{"compound": "Sr2ScNbO6", "space_group": "Fm-3m", "system": "on the lattice of Sr2AlNbO6", "method": "DFT-LDA", "calculated smallest direct gap [eV]": 2.885}
{"compound": "Cu2ZnPbSe4", "space_group": "I-4", "method": "DFT-LDA", "remark": "doubtful: it includes the strain energy of another functional's geometry", "ΔE_f [eV atom⁻¹]": -0.28}
{"compound": "As1 Cl4 F1 Fr2 O1", "space_group": "I4mm", "method": "DFT (PBEsol)", "V/N [Å3/atom]": 28.5}
{"compound": "Pt3Se8", "space_group": "R-3", "method": "HSE06 hybrid DFT", "V/N [Å3/atom]": 20.7}
{"compound": "Ba1 Co1 O6 Si1", "space_group": "P312", "method": "PBEsol+SOC", "remark": "not the ground state", "largest local magnetic moment (spin contribution) [Bohr magnetons]": 1.409, "maximum absolute m_orb over all atomic sites [Bohr magnetons]": 0.013}
{"compound": "ordered Hf1.5Ti0.5Rh", "space_group": "P4/mmm", "method": "DFT (PBEsol)", "compression modulus [GPa]": 159}
{"compound": "ordered MgSb0.5As1.5", "space_group": "C2", "method": "r2SCAN meta-GGA", "directionally averaged hole effective mass (harmonic mean) [m_0]": 0.350, "maximum phonon frequency at Γ (simulation cell) [cm-1]": 280.6, "energy of mixing ΔE_mix (reference states: MgAs2 and MgSb2, both in space group I4122) [meV/atom]": 6.194}
{"compound": "CaYAgTe3", "space_group": "Cmcm", "method": "DFT (PBEsol)", "remark": "doubtful", "ε_s": 21.5}
{"compound": "Ta-W-Cu compound TaWCu2", "space_group": "Pm", "method": "HSE03", "V/N [Å3/atom]": 14.4}
{"compound": "Ir-Al compound IrAl5", "space_group": "Pmmm", "method": "MGGAC", "density of states within about 0.2 eV of the Fermi energy [states/eV per atom]": 0.338}
{"compound": "NbSnS4", "space_group": "P2/m", "method": "HSE06+D3(BJ)", "V/N [Å3/atom]": 20.4}
{"compound": "Mg2WPt3", "space_group": "P4/mmm", "method": "SOGGA", "remark": "without LO-TO splitting", "highest-frequency Γ mode without LO–TO splitting [cm-1]": 306}
{"compound": "cobalt zinc telluride CoZn3Te4", "space_group": "P-42m", "method": "HISS", "total magnetic moment per atom [Bohr magnetons per atom]": 0.00}
{"compound": "Sr2ZnMoO6", "space_group": "I4/m", "method": "r²SCAN+D3(BJ)", "calculated smallest direct gap [eV]": 2.741}
{"compound": "rubidium niobium selenide RbNbSe3", "space_group": "Cmc21", "method": "r2SCAN meta-GGA", "longest Se–X distance (X = first-shell neighbor) [Å]": 2.903}
{"compound": "Pb3 Se2 Sn3 Te4", "space_group": "C2/m", "method": "r2SCAN meta-GGA", "lattice constant a [Å]": 19.62, "b-axis lattice constant [Å]": 4.470, "cell length c [Å]": 9.010, "ρ [g/cm^3]": 7.130, "nearest-neighbor distance averaged over all atoms [Å]": 3.083, "cell angle beta (conventional cell) [deg]": 103.9}
{"compound": "magnesium nitride MgN6", "space_group": "Fddd", "method": "DFT (PBEsol)", "lowest optical phonon frequency at Γ (imaginary shown as negative) [cm-1]": 20.88, "average ε_∞": 2.254, "orientationally averaged refractive index in the long-wavelength limit": 1.501}
{"compound": "magnesium telluride MgTe", "space_group": "R-3m", "system": "under biaxial strain of +0.5% in the (0001) plane", "method": "DFT-LDA", "remark": "without LO-TO splitting", "highest-frequency Γ mode without LO–TO splitting [cm-1]": 265}
{"compound": "ordered Ga0.5Al0.5N", "space_group": "Pmm2", "method": "vdW-DF2", "calculated smallest direct gap [eV]": 2.902}
{"compound": "Mo-Cu-Al compound MoCu2Al", "space_group": "Cmmm", "method": "HSEsol+SOC", "V/N [Å3/atom]": 12.8}
{"compound": "tiemannite (HgSe)", "system": "-1.5% strain along [111], no Poisson relaxation", "method": "PBEsol+D3(BJ)", "remark": "without LO-TO splitting", "highest-frequency Γ mode without LO–TO splitting [cm-1]": 142, "experimental value": "unstrained HgSe (F-43m): highest zone-centre phonon 132 cm⁻¹ (far-infrared reflectivity)"}
{"compound": "Mg-Sc-Ir-Pb compound MgScIrPb", "space_group": "F-43m", "method": "DFT (PBEsol)", "ΔE_f [eV atom⁻¹]": -0.31}
{"compound": "yttrium copper nickel germanide YCuNiGe2", "space_group": "I-4m2", "method": "HSE03", "calculated electronic band gap [eV]": 0.00}
{"compound": "tetragonal PbTiO3", "space_group": "P4mm", "system": "uniaxial strain ε = +0.75% along [110]", "method": "DFT (PBEsol)", "calculated smallest direct gap [eV]": 2.207}
{"compound": "calcium bismuth telluride CaBiTe3", "space_group": "C2/m", "method": "DFT (PBEsol)", "lowest optical phonon frequency at Γ (imaginary shown as negative) [cm-1]": 28.66}
{"compound": "ordered HgGe0.5Si0.5As2", "space_group": "I-4", "system": "uniaxial strain ε = +2% along [001]", "method": "r2SCAN meta-GGA", "elastic strain energy [meV/atom]": 1.597, "σ (uniaxial, tension positive) [GPa]": 1.058}
{"compound": "copper silver bismuth oxide CuAgBi2O4", "space_group": "C2/m", "method": "r2SCAN meta-GGA", "m_e* [m_0]": 0.40}
{"compound": "TaPt", "space_group": "Cmcm", "system": "+3% biaxial strain in the (010) plane, other dimensions held", "method": "PET-OMAD-S (machine-learned potential)", "elastic strain energy [meV/atom]": 44.73, "average in-plane stress (tensile positive) [GPa]": 13.82}
{"compound": "La4Cu3Ge", "space_group": "Pmm2", "system": "+0.8% biaxial strain in the (001) plane", "method": "HISS", "density of states within about 0.2 eV of the Fermi energy [states/eV per atom]": 0.842}
{"compound": "Cl1 Sc1 Se1", "space_group": "F-43m", "method": "DFT (PBEsol)", "optical constant k at λ = 193 nm": 1.127, "Δn (n_e − n_o)": 0.000}
{"compound": "Fe8Co3Ni", "space_group": "C2/m", "method": "MEAM (force field)", "Debye temperature from elastic constants [K]": 446.0}
{"compound": "SrCaAuZn", "space_group": "Amm2", "method": "r²SCAN+SOC", "calculated electronic band gap [eV]": 0.00}